Calculated properties

Compound; Symmetry; System; Theory; Remark; Calculated VBM–CBM gap [eV]; experiment
ScRhAu2; P4/mmm; under uniaxial strain of -3% in the [110] direction; HSE06; -; 0.00; -
Li3MoS3F3; R3; -; DD-PBE0; -; 1.29; -
MgPt6Zn; Fm-3m; -; PBEsol; -; 0.00; -
ScIn2N3; P3m1; (0001) biaxial strain, ε = +2%; r2SCAN; -; 0.93; -
Ga4AsPSb2; I-4; -; r²SCAN-L; -; 0.68; -
GaIn6N2As5; R3m; -; r2SCAN; -; 0.00; -
MnNi5; P2/m; -; PBEsol+DMFT; -; 0.00; -
HfZrN2O; I4mm; -; LDA; -; 1.63; -
CoAl5; I4/mcm; -; r²SCAN+rVV10; -; 0.00; -
Sr2HfSe4; I4/mmm; -; HSE06; -; 0.88; -
Li2TlAsCl6; R-3; -; evGW0@PBEsol; -; 4.65; -
Na2AcYTe2S2; P2/m; -; DD-RSH-CAM; -; 2.77; -
monoclinic Ag2CO3; -; +0.75% [001]/[010] shear strain; HSE06; -; 2.06; unstrained Ag2CO3 (monoclinic, P21/m): band gap 2.5 eV
K2MgH3F; Immm; at a pressure of 1.5 GPa; r²SCAN+D4; -; 4.23; -
CsZnI3; Cmc21; -; mTASK; -; 5.00; -
Mo2PtRh; Cmmm; -; HISS; -; 0.00; -
RuAlCl6; R-3m; -; r2SCAN; "not the ground state; doubtful: the run may have ended in a false, metastable or unconverged electronic or spin state"; 0.00; -
GaAlNP; P3m1; under uniaxial strain of +4.5% in the [0001] direction; SCAN+rVV10; -; 0.00; -
Ti4ZnInN2; P-6m2; under uniaxial strain of -1% in the [1-100] direction; AM05; -; 0.00; -
NaLi2MoF6; R-3; under uniaxial strain of -1.5% in the [0001] direction; LC-ωPBE; -; 10.75; -
LaMo2Ge2C; P4/mmm; -; LDA (VWN); -; 0.00; -
ZrSi2; P6222; -; HSE06; -; 0.00; ZrSi2 (Cmcm): band gap 0 eV (metallic, no gap)
LaRuSi3; I4mm; -; LDA; -; 0.00; band gap 0 eV (a metal, no gap)
RbTlIn2Cl4; P2/m; -; GW (G₀W₀@HSE06); -; 3.77; -
Be2ZnCdSe4; Pm; -; LDA; -; 1.56; -
CaAg4P2; Cmmm; +0.8% biaxial strain in the (001) plane; HSE06; -; 0.00; -
BaPtBiO6; P312; -; HSE06; -; 0.00; -
Ni2AuZn3; P4/mmm; -; rSCAN; -; 0.00; -
Pt8NiPd; P4/m; (001) biaxial strain, ε = +1.6%; HSEsol; -; 0.00; -
MoS3; Imma; -; r²SCAN+SOC; -; 0.00; -
LaLuV2O8; I-4m2; (001) biaxial strain, ε = -0.5%; HSE06; -; 4.60; -
C54 TiGe2; -; -; LDA (VWN); -; 0.00; band gap 0 eV (metallic, no gap)